Simulation summary

wurtzite InP in P6<sub>3</sub>mc, hexagonal by DFT-PBE → lattice constant a 4.206 Å, lattice constant c 6.902 Å, density 4.578 g/cm³, mean distance to the nearest neighbour 2.578 Å, shortest distance from In to another atom 2.578 Å [observed: InP (F-43m): density = 4.787 g/cm³ (300 K); InP (P63mc): a = 4.142, c = 6.801 Å (nanostructure, X-ray diffraction)]
RbLiSr<sub>2</sub>Cl<sub>6</sub> in P4/mmm, tetragonal, pressurized to 3 GPa by DFT-PBE → lattice constant a 5.463 Å, lattice constant c 10.93 Å, density 2.446 g/cm³, mean distance to the nearest neighbour 2.948 Å, mean distance from the Sr site to its 6 nearest neighbours 2.733 Å
InBSb<sub>2</sub> in R3m, rhombohedral by DFT-PBE → lattice constant a 4.158 Å, lattice constant c 21.48 Å, density 5.717 g/cm³, mean distance to the nearest neighbour 2.456 Å
Eu<sub>3</sub>Ni<sub>6</sub>Ga<sub>2</sub> in Im-3m, cubic by PBE+U → lattice constant a 9.093 Å
Nb<sub>4</sub>AlC<sub>3</sub> MAX phase by DFT-PBE → lattice constant a 3.146 Å, lattice constant c 24.29 Å, density 6.935 g/cm³, mean distance to the nearest neighbour 2.285 Å [observed: a = 3.13, c = 24.12 Å, density = 7.06 g/cm³ (theoretical density from lattice parameters)]
W<sub>2</sub>Mo in I4/mmm, tetragonal by DFT-PBEsol → lattice constant a 3.145 Å, lattice constant c 9.439 Å, density 16.49 g/cm³, mean distance to the nearest neighbour 2.724 Å
Sn<sub>2</sub>SiGe<sub>3</sub> in P3m1, trigonal by DFT-r2SCAN → lattice constant a 4.186 Å, lattice constant c 20.74 Å, density 5.100 g/cm³, mean distance to the nearest neighbour 2.540 Å, shortest distance from Sn to its first shell of neighbours 2.579 Å, longest distance from Sn to its first shell of neighbours 2.671 Å
WMoS<sub>2</sub>Se<sub>2</sub> in P-6m2, hexagonal by PBE+D3(BJ) → lattice constant a 3.213 Å, lattice constant c 12.40 Å, density 7.520 g/cm³, mean distance to the nearest neighbour 2.469 Å, shortest distance from Mo to its first shell of neighbours 2.414 Å, longest distance from Mo to its first shell of neighbours 2.414 Å
Ni6SiSe2 in I4mm by DFT-PBEsol → lattice constant a 3.534 Å, lattice constant c 18.12 Å, density 7.896 g/cm³, mean distance to the nearest neighbour 2.361 Å
SnZrS<sub>2</sub> in R-3m, rhombohedral, pressurized to 2 GPa by DFT-PBEsol → lattice constant a 3.429 Å, lattice constant c 24.43 Å, density 5.490 g/cm³, mean distance to the nearest neighbour 2.701 Å, shortest distance from S to its first shell of neighbours 2.547 Å, longest distance from S to its first shell of neighbours 2.547 Å
Re<sub>2</sub>MoO<sub>9</sub> in Cmmm, orthorhombic, pressurized to 9 GPa by DFT-PBEsol → lattice constant a 7.231 Å, lattice constant b 12.55 Å, lattice constant c 3.725 Å, density 6.015 g/cm³, mean distance to the nearest neighbour 1.862 Å, mean distance from the Re site to its 6 nearest neighbours 1.864 Å
FeCoB2 in P21/m, +1.5% uniaxial strain along [001] by DFT-PBEsol → lattice constant a 3.917 Å, lattice constant b 2.986 Å, lattice constant c 5.284 Å, density 7.331 g/cm³, mean distance to the nearest neighbour 1.951 Å, shortest distance from Co to its first shell of neighbours 2.100 Å
β-Sn<sub>3</sub>N<sub>4</sub> by DFT-PBE → lattice constant a 8.941 Å, lattice constant c 3.471 Å, density 5.696 g/cm³, mean distance to the nearest neighbour 2.052 Å, shortest distance from N to its first shell of neighbours 2.049 Å, longest distance from N to its first shell of neighbours 2.078 Å [observed: Sn3N4 (γ, spinel, Fd-3m): density = 7.42 g/cm³]
TaNbN2 in Ama2, +1.6% biaxial strain in the (100) plane by DFT-PBE → lattice constant a 5.752 Å, lattice constant b 6.006 Å, lattice constant c 10.40 Å, density 11.16 g/cm³, mean distance to the nearest neighbour 2.244 Å, shortest distance from Ta to its first shell of neighbours 2.238 Å
Pt2RuCoSi4 in Pm, at 12 GPa by DFT-PBE → lattice constant a 5.417 Å, lattice constant b 3.207 Å, lattice constant c 6.109 Å, density 10.37 g/cm³, mean distance to the nearest neighbour 2.348 Å, mean distance from the Co site to its 10 nearest neighbours 2.556 Å
CdZn<sub>3</sub>O<sub>4</sub> in P3m1, trigonal by DFT-PBE → lattice constant a 3.356 Å, lattice constant c 11.05 Å, density 5.740 g/cm³, mean distance to the nearest neighbour 2.018 Å
CoZnO<sub>2</sub> in Cm, monoclinic, (001) plane strained biaxially by -3% by DFT-PBEsol → lattice constant a 11.51 Å, lattice constant b 3.111 Å, lattice constant c 7.847 Å, density 5.721 g/cm³, mean distance to the nearest neighbour 1.939 Å, shortest distance from O to its first shell of neighbours 1.924 Å
K<sub>2</sub>SeO in P6<sub>3</sub>mc, hexagonal by DFT (LDA) → lattice constant a 4.640 Å, lattice constant c 9.763 Å, density 3.160 g/cm³, mean distance to the nearest neighbour 2.352 Å, shortest distance from K to its first shell of neighbours 2.723 Å, longest distance from K to its first shell of neighbours 3.505 Å
inverse Heusler Fe<sub>2</sub>NiSi, pressurized to 15 GPa by DFT-PBEsol → lattice constant a 5.455 Å, density 8.123 g/cm³, mean distance to the nearest neighbour 2.362 Å, shortest distance from Fe to its first shell of neighbours 2.362 Å, longest distance from Fe to its first shell of neighbours 2.362 Å, change in volume -5.815 % [observed: Fe2NiSi (inverse Heusler, Hg2CuTi type, F-43m) at ambient pressure: a = 5.671 Å (XRD refinement)]
Ga5AlN6 in R3 by DFT-r2SCAN → lattice constant a 5.497 Å, lattice constant c 15.48 Å, density 5.651 g/cm³, mean distance to the nearest neighbour 1.923 Å, shortest distance from Ga to its first shell of neighbours 1.941 Å, longest distance from Ga to its first shell of neighbours 1.959 Å
ZnS in P3m1, -2.4% biaxial strain in the (0001) plane by DFT-PBE → lattice constant a 3.758 Å, lattice constant c 51.06 Å, density 4.146 g/cm³, mean distance to the nearest neighbour 2.328 Å, shortest distance from S to its first shell of neighbours 2.327 Å, longest distance from S to its first shell of neighbours 2.352 Å [observed: unstrained ZnS (hexagonal, P63mc): density = 4.09 g/cm³]
Sr<sub>3</sub>HfTi<sub>2</sub>O<sub>9</sub> in P4/mmm, tetragonal, pressurized to 5 GPa by DFT-PBEsol → lattice constant a 3.946 Å, lattice constant c 11.74 Å, density 6.186 g/cm³, mean distance to the nearest neighbour 2.102 Å, shortest distance from O to its first shell of neighbours 1.901 Å, longest distance from O to its first shell of neighbours 2.056 Å
MgCdCl4, sheet, -2% uniaxial strain in its plane, at right angles to a shortest lattice vector by DFT-PBEsol → lattice constant a 6.470 Å, lattice constant b 7.307 Å, mean distance to the nearest neighbour 2.518 Å, height between the outermost atoms 2.871 Å, shortest distance from Cd to its first shell of neighbours 2.606 Å, longest distance from Cd to its first shell of neighbours 2.637 Å
Sc3Y2Al3N8 in Cm, -1.6% biaxial strain in the (010) plane by DFT-r2SCAN → lattice constant a 9.776 Å, lattice constant b 4.584 Å, lattice constant c 9.204 Å, density 4.672 g/cm³, mean distance to the nearest neighbour 2.046 Å, shortest distance from N to its first shell of neighbours 1.904 Å